DFT results

LaRu2P2 [I4/mmm] was studied in BEEF-vdW, where its cell volume per atom equals 17.9 Å³ per atom. Within GGA-PBEsol, coloradoite (HgTe) is found to have a cell volume per atom of 34.6 Å³ per atom. Experimentally, it has a volume of 33.70 Å³/atom (diffraction). AlVO4 [P2/c] was studied in MS0, where its cell volume per atom equals 9.1 Å³ per atom. Al2In2PAsSb2 [Cm] ([100] axis strained uniaxially by -1.5%) was studied in r2SCAN+SOC, where its cell volume per atom equals 27.8 Å³ per atom. Hf3S3Se2Te [P3m1] (under biaxial strain of +1.5% in the (0001) plane) was studied in rVV10, where its cell volume per atom equals 25.6 Å³ per atom. Within Stillinger-Weber (force field), wurtzite ZnTe [P63mc] (-1.2% biaxial strain in the (10-10) plane) is found to have a cell volume per atom of 28.0 Å³ per atom. Measurements on unstrained ZnTe (P63mc) find a volume of 27.59 Å³/atom (diffraction). Within GGA-PBEsol, Na4RaP2 [R-3m] ([1-100] axis strained uniaxially by -3%) is found to have a cell volume per atom of 25.3 Å³ per atom. Within GGA-PBEsol, CdPbAs2 [I-42d] is found to have a cell volume per atom of 29.4 Å³ per atom.